DFT results

Measurements on bulk Ag2Se (P212121) find a band gap of 0.08 eV (293 K). HSE06 gives the (010) surface of Ag2Se [Pnma] (4.8 Å film) a calculated band-gap energy of 2.90 eV.
r2SCAN gives Y substituting for Ca (site 1 of 2) in Ca2InGaN2 [P4mm] (1 in 8) an a of 3.613 Å, a c-axis lattice parameter of 7.769 Å, a mean dopant-site bond length (CN = 5) of 2.434 Å and a relative change in mean atomic volume of -0.764 %.
r2SCAN gives Pb substituting for Sn (site 3 of 3) in As<sub>6</sub>Bi<sub>2</sub>Sn<sub>3</sub> [Cm, monoclinic] (substitution level 1/9) (remark: doubtful: this method may have relaxed the cell to another structure than the given one) an energy of substitution of -0.21 eV.
PBEsol+DMFT gives Se substituting for S (next to 2 Cr, 1 Ga and 1 Ti) in Cr<sub>2</sub>GaS<sub>8</sub>Ti<sub>2</sub> [Imm2, orthorhombic] (substitution level 1/16) a long-time d-shell moment in the paramagnet (maximum over sites) of 3.010 Bohr magnetons and a maximum instantaneous local moment of a d shell of 3.257 Bohr magnetons.
MACE-MPA-0 (machine-learned potential) predicts that a (110) slab of Cu<sub>5</sub>Pd<sub>4</sub> [I4/mmm, tetragonal] (17.0-Å-thick slab) has a surface energy per unit area of 1.40 J m⁻².
BLYP gives a neutral H interstitial in Zn3SSe2 [P3m1] (36-atom cell) (remark: doubtful: the moment doesn't fit the electron count, so bands are partly filled on this k-mesh) a total spin moment m<sub>s</sub> of the cell of 0.875 Bohr magnetons and a largest single-site spin moment (m<sub>max</sub>) of 0.307 Bohr magnetons.
LDA predicts that A15 NiV<sub>3</sub> has a DOS within ~0.4 eV of E<sub>F</sub> of 1.356 states/eV per atom.
Experiment gives GaTe0.5Se0.5 (alloy, monoclinic, C2/m) a band gap of 1.8 eV (nanostructure, photoluminescence). MS2 gives a freestanding sheet of ordered GaTe<sub>0.5</sub>Se<sub>0.5</sub> [P3m1, trigonal] (2-layer stack) (remark: doubtful: the run may have ended in a false, metastable or unconverged electronic or spin state) a calculated E<sub>g</sub>^dir of 1.245 eV.